Calculated properties

With r²SCAN, we obtain for cubic CdGa2S4 (cadmium thiogallate) (Fd-3m) ([001] axis strained uniaxially by -1.2%) (remark: doubtful) a directional harmonic mean hole mass ⟨1/mh*⟩⁻¹ of 0.699 mₑ. In experiments on unstrained CdGa2S4 (I-4), the hole mass is 0.59 m_e (single crystal, 10 K, analysis of measured exciton spectra).
Calculations on orthorhombic Tl2Ga2SeTe3 (Pma2) with GGA-PBEsol yield a formation energy from the elements of -0.40 eV atom⁻¹.